Computed values

Compound	Symmetry	System	Method	Remark	Calculated band gap [eV]	experiment
AlBN2	No. 11	-	SOGGA	-	0.00	-
Fe2YO6	No. 162	-	DFT-PBEsol	doubtful: the gap is so narrow that the bands may be crossed or inverted	0.05	-
Ti2La2SiO9	No. 12	-	evGW@r2SCAN	-	5.64	-
magnesium zirconate	No. 99	-	MS2	-	2.47	-
Hf2ZnSnO6	No. 146	-	N12-SX	-	4.02	-
Co2HfSi2	I4/mmm	+3% uniaxial strain along [110]	DFT-r2SCAN	-	0.00	-
tetragonal yttrium niobate	-	-	DFT-HSE06	-	5.57	YNbO4 (monoclinic fergusonite, C2/c): band gap = 4.56 eV (powder, 300 K, diffuse reflectance)
InB2N3	No. 176	-	HISS	-	3.74	-
C3H7SbO2	No. 2	-	DD-PBE0	-	6.23	-
CrLiS2	No. 12	at 6 GPa	HSEsol	doubtful: the k-points may have missed a band edge, or a crossing of bands	2.06	-
SnMnS4	No. 10	spin-unpolarized	r2SCAN+rVV10	-	0.00	-
AuPd2V	No. 166	-	HISS	-	0.00	-
SnGe3Se2Te2	No. 160	-	r2SCAN+rVV10	-	0.52	-
SnGeSe2	No. 14	-	DFT-HSE06	-	1.25	-
MnP-type vanadium monosulfide	-	-2.4% equibiaxial strain in (010), other strain components zero	DFT-r2SCAN	-	0.00	-
sulfur dioxide	No. 46	-	DFT-HSE06	-	4.95	-
Mn4P3	C2/m	at 3 GPa	DFT-PBEsol	-	0.00	-
Cu8SF6	No. 148	-	DFT-PBEsol	-	0.00	-
Sc4IrAg2Zn	R-3m	at 12 GPa	DFT-HSE06	-	0.00	-
perfluoropentacene	No. 12	at 2 GPa	DD-r2SCANH	-	3.98	C22F14 (P21/c): band gap = 2.5 eV (film, 10 nm)
K2NiF4-type ZrBa2O4	-	sheared by +4.5% between the [001] and [100] axes	DFT-r2SCAN	-	3.59	-
NaCs2NF6	No. 225	at 9 GPa	DD-PBE0	-	5.83	-
ZrAl2BaO6	No. 155	-	QSGW	-	5.89	-
AgLi3Cl4	No. 160	-	DFT-HSE06	-	4.20	-
alpha-zinc pyrovanadate	No. 15	-	HSE12s	-	4.37	-
GaCsSe3	No. 9	-	AK13	-	2.82	GaCsSe3 (P21/c): optical gap = 2.17 eV (at an unstated temperature, by diffuse reflectance, on a powder)
Zn3Ag5	No. 65	using the Pt5Zn3 cell parameters	DFT-PBEsol	-	0.00	-
NbSrNO2	No. 46	at 15 GPa	DFT-HSE06	doubtful: two programs disagree under PBEsol	2.23	NbSrNO2 (perovskite, I4/mcm) at ambient pressure: band gap = 1.8 eV (powder, UV-vis diffuse reflectance spectroscopy)
Li10SiP2S12	P42mc	-	DFT-HSE06	-	3.52	-
Zn6HgTe7	No. 119	-	DFT-r2SCAN	-	1.27	-
Mn8VW3	No. 156	+2.4% equibiaxial strain in (0001), other strain components zero	TASK	-	0.00	-
Mn6CN2	No. 162	at 10 GPa	rev-vdW-DF2+SOC	-	0.00	-